First-principles data

compound & space group & system & measured & theory & remark & result \\
\hline
CsTiTe2 & C2/c & V_Ti⁰, 32-atom cell & - & r2SCAN+D3(BJ) & - & net spin moment of the cell 4 μB; largest spin moment on one atom 0.964 μB \\
BaTe & Pm-3m & V_Te⁰, 32-atom cell, Ba-rich & - & WC & doubtful: it includes the strain energy of another functional's geometry & formation energy -0.05 eV \\
CeTiGe & P4/nmm & (100)-oriented surface, 6.0 Å film & - & DFT (PBEsol) & - & surface energy 1.60 J/m² \\
K2NiF4-type Sr2TiO4 & - & Mo_Ti, 1 in 5 & - & PBEsol+DMFT & - & largest lasting moment of a d shell in the paramagnet 1.588 μB; largest instantaneous moment of a d shell 2.043 μB \\
Sr5Sn3 & Fmmm & Sb_Sn (8-fold site), 1 in 12 & - & r2SCAN meta-GGA & doubtful: the moment doesn't fit the electron count, so bands are partly filled on this k-mesh & net spin moment of the cell 0.750 μB; largest spin moment on one atom 0.106 μB \\
HfNi2Cu & I4/mmm & - & - & DFT-LDA & - & calculated band gap 0.00 eV \\
Pd3In & Pmmn & - & - & r2SCAN-L & - & density of states within about 0.4 eV of the Fermi level 0.477 states/eV per atom \\
La2SeSO2 & Cmc21 & - & - & SevenNet-l3i5 (machine-learned potential) & - & formation energy -2.64 eV per atom \\
Sc4As3Se & Pm-3m & Br_Se, 1 in 4 & - & SG4 & - & substitution energy 1.16 eV \\
MnCu3O4 & Fmmm & - & - & rMS-RPBEl & - & density of states within about 0.4 eV of the Fermi level 0.479 states/eV per atom; spin polarisation near the Fermi level -14.44 %; largest spin moment on one atom 3.546 μB \\
CrIrNi & - & slab model of the (010) surface, about 8 Å thick (on the ordered crystal's own axes), with Mn for the outermost Cr & - & DFT (PBEsol) & doubtful & mean distance to the nearest neighbour 2.486 Å; height between the outermost atoms 6.255 Å; distance from a replaced site to the nearest atom of the rest of the film 2.516 Å \\
CsCaMnCl6 & C2 & (100)-oriented surface, 3.5 Å film & - & HSE06 hybrid DFT & - & mean distance to the nearest neighbour 2.440 Å; distance between the film's outermost nuclei 2.990 Å; shortest distance between two atoms 2.191 Å \\
bcc Fe & - & Ge_Fe, 1 in 32 & - & DFT-LDA & - & density of states within about 0.4 eV of the Fermi level 0.996 states/eV per atom; spin polarisation near the Fermi level 24.52 %; net spin moment of the cell 63.48 μB; largest spin moment on one atom 2.107 μB \\
Cd3STe2 & P3m1 & (11-20)-oriented surface, 6.6 Å film & - & HISS & - & calculated band gap 2.63 eV \\
Mg3Cd5S6Se2 & Cm & - & - & rev-vdW-DF2 & - & calculated widest gap near the Fermi level 1.339 eV; calculated gap between filled and empty levels 1.339 eV \\
LaBiO2Te & I4mm & Pb substituting for Bi, 1 in 5 & - & r2SCAN+rVV10 & doubtful: the moment doesn't fit the electron count, so bands are partly filled on this k-mesh & net spin moment of the cell 0.750 μB; largest spin moment on one atom 0.132 μB \\
V3Rh5 & Amm2 & Vac_Rh⁰ (site 3 of 3), 32-atom cell, Rh-rich & - & HSE06 hybrid DFT & doubtful: it includes the strain energy of another functional's geometry & formation energy 3.07 eV \\
BaTiO3 & C2/c & (010) surface, 10.8 Å film & - & HSE06 hybrid DFT & - & ionization energy 6.51 eV \\
Ca4Al2N & I41/amd & (110) surface, 5.1 Å film & - & r2SCAN meta-GGA & - & density of states within about 0.2 eV of the Fermi level 0.636 states/eV per atom \\
Ti3VC2N2 & C2/m & (010) surface, 6.0 Å film & - & mBEEF & doubtful: the average over energy may be far from the value at the Fermi level itself, and can even change the other way & density of states within about 0.2 eV of the Fermi level 0.468 states/eV per atom \\
MoTe2 & P-6m2 & nanosheet, 2 layers & MoTe2 (P63/mmc): ionisation energy 4.9 eV ((0001) face, photoemission) & r2SCAN+rVV10 & - & ionization energy 5.05 eV \\
Cd3SSeTe & P63mc & - & - & Stillinger-Weber (force field) & without LO-TO splitting & highest zone-center phonon 351 cm⁻¹ \\
TlHgCl3 & Pnma & (100) surface, 9.1 Å film & bulk TlHgCl3 (Pnma): band gap 2.74 eV (single crystal, 292 K, optical absorption edge) & HSE06 hybrid DFT & - & calculated smallest direct gap 3.822 eV \\
MgCdSe2 & Cm & Cl substituting for Se (site 5 of 6), 1 in 18 & - & r2SCAN meta-GGA & - & lattice constant a 15.84 Å; lattice constant b 4.293 Å; lattice constant c 10.20 Å; mean distance from the doped site to its 4 nearest neighbours 2.771 Å; change in volume per atom 1.195 % \\
ScSbO4 & I4_1md & Sc_Sb⁰, 24-atom cell, from the pure elements & - & PET-OMat-S (machine-learned potential) & - & formation energy -1.79 eV \\
Zr3AlN & Cmcm & Sc_Zr (15-fold site), 1 in 18 & - & vdW-DF-cx & - & density of states within about 0.4 eV of the Fermi level 0.634 states/eV per atom \\
orthorhombic perovskite CaIrO3 & - & (001)-oriented surface, 5.3 Å film & - & DFT (PBEsol) & - & density of states within about 0.2 eV of the Fermi level 0.625 states/eV per atom \\
Ti2Ag & I4/mmm & (101)-oriented surface, 8.4 Å film & - & EAM (force field) & - & surface energy 1.36 J/m² \\
Mn2CoGa & F-43m & Ti_Co, 25% Ti & - & BEEF-vdW & doubtful & density of states within about 0.4 eV of the Fermi level 0.913 states/eV per atom; spin polarisation near the Fermi level -22.43 %; net spin moment of the cell 26.48 μB; largest spin moment on one atom 3.224 μB \\
ordered Hf2.5Ti0.5MoC2N2 & C2 & - & - & DFT (PBEsol) & - & calculated band gap 0.00 eV \\
Ba2Ta2O7 & C2/m & V_Ta⁰, 33-atom cell & - & vdW-DF & - & calculated gap between filled and empty levels 1.178 eV \\
LaNiGe & P4/nmm & V_Ge⁰, 24-atom cell, from the pure elements & - & MS-B86bl & doubtful: it includes the strain energy of another functional's geometry & formation energy 2.87 eV \\